HSE06 predicts that zinc-blende GaAs in F-43m has a calculated minimum direct band gap of 1.403 eV. Measurements on it find a band gap of 1.42 eV (cubic, direct). HSE06@PBE predicts that ordered Mg₀.₅Zn₀.₅O in P4̄m2, #115 ((100) plane strained biaxially by -1.6%) has a calculated minimum direct band gap of 3.756 eV. Experimentally, Mg0.5Zn0.5O (alloy, P63mc) has a band gap of 4.5 eV (film). PBEsol predicts that hexagonal indium nitride ((0001) plane strained biaxially by +1.5%) (remark: doubtful: the gap is so narrow that the bands may be crossed or inverted) has a calculated minimum direct band gap of 0.046 eV. In experiments on unstrained InN (P63mc), the band gap is 0.7 eV (photoluminescence). HSE06@PBE gives InAl₂As₃ in P3m1, #156 (fixed GaAl₂As₃ cell) a calculated minimum direct band gap of 2.076 eV. GW (G0W0@PBE) predicts that antifluorite sodium sulfide has a calculated minimum direct band gap of 4.282 eV. HSEsol gives GaBPSb in P3m1, #156 a calculated minimum direct band gap of 1.581 eV. LDA (VWN) gives half-Heusler VFeSb (P = 4 GPa) a calculated minimum direct band gap of 0.983 eV. PBE0@PBE predicts that AlN in F-43m has a calculated minimum direct band gap of 6.137 eV. Measurements on AlN (F-43m) find a smallest direct gap of 5.93 eV (film, spectroscopic ellipsometry). HSEsol gives TiSiC₂ in P4̄m2, #115 a calculated minimum direct band gap of 1.541 eV. GW (G0W0@PBE) gives antifluorite Na2Se in Fm-3m (at 0.5 GPa) a calculated minimum direct band gap of 3.717 eV. PBEsol gives zinc-blende cadmium sulfide in F4̄3m, #216 (+2.4% axial strain in the [111] direction) a calculated minimum direct band gap of 0.936 eV. When unstrained CdS (sphalerite, F-43m) is measured, the band gap is 2.4 eV. PBEsol gives B1 magnesium selenide (P = 1.5 GPa) a calculated minimum direct band gap of 2.652 eV. In experiments on MgSe (zinc blende, F-43m) at ambient pressure, the band gap is 4.05 eV (300 K). LDA gives ScYGaN₃ in P3m1, #156 a calculated minimum direct band gap of 1.697 eV. GW (G0W0@PBE) gives tetragonal lead titanate in P4mm, #99 ((001) plane strained biaxially by -1.6%) a calculated minimum direct band gap of 4.529 eV. PBEsol predicts that NaCl-type calcium telluride has a calculated minimum direct band gap of 2.493 eV. PBEsol predicts that antifluorite potassium selenide has a calculated minimum direct band gap of 2.298 eV. GW (G0W0@PBE) predicts that AlBPSb in P3m1, #156 has a calculated minimum direct band gap of 1.827 eV. mBJ gives zinc-blende indium phosphide in F4̄3m, #216 ((001) biaxial strain, ε∥ = +1.5%, ε⊥ = 0) a calculated minimum direct band gap of 1.405 eV. Experimentally, unstrained InP (cubic (-43m), F-43m) has a band gap of 1.35 eV. HSE06@PBE gives bismuth oxysulfide in P3̄m1, #164 a calculated minimum direct band gap of 2.821 eV. GLLB-SC predicts that germanium carbide in R3̄m, #166 ((0001) biaxial strain, ε∥ = +2.4%, ε⊥ = 0) has a calculated minimum direct band gap of 1.606 eV. GW (G0W0@PBE) gives LiScS₂ in R3̄m, #166 a calculated minimum direct band gap of 4.205 eV. GW (G0W0@PBE) predicts that anatase (titanium dioxide) (P = 5 GPa) has a calculated minimum direct band gap of 3.994 eV. Measurements on TiO2 (anatase, I41/amd) at ambient pressure find a smallest direct gap of 3.5 eV. HSE03 gives boron nitride in P6̄m2, #187 ((0001) plane strained biaxially by -1.5%) a calculated minimum direct band gap of 5.701 eV. Experiment gives BN (hexagonal (layered), P63/mmc) a smallest direct gap of 6.42 eV (film, 300 K, photocurrent excitation spectroscopy). r2SCAN0 gives NaLi₂Sb in Fm3̄m, #225 (P = 2.5 GPa) a calculated minimum direct band gap of 4.146 eV.